Calculated properties

Crystal; Symmetry; Case; Method; BSE refractive index at 589 nm; lab value
β-TaNO; -; at 5 GPa; HSE06+BSE; 2.940; -
La₃LuSc₂O₉; P3m1; -; HSE06+BSE; 2.136; -
CaY₂O₄; Fd-3m; on the lattice of CaLa2O4; HSE06+BSE; 1.988; -
GeSe2; I-42d; +2.4% biaxial strain in the (001) plane; G0W0+BSE; 2.653; unstrained GeSe2 (phase not stated): refractive index = 2.65 (at 589 nm, least principal value)
YHfNO2; I212121; at 5 GPa; HSE06+BSE; 2.396; -
Mg₂SSe; I-42d; -; HSE06+BSE; 2.303; -
MgLa₂O₄; Cmce; on the lattice of MgIn2O4; HSE06+BSE; 2.107; -
β-PbO; -; -1.6% uniaxial strain along [001]; HSE06+BSE; 2.846; unstrained PbO (Pbcm): refractive index = 2.61 (mineral optics)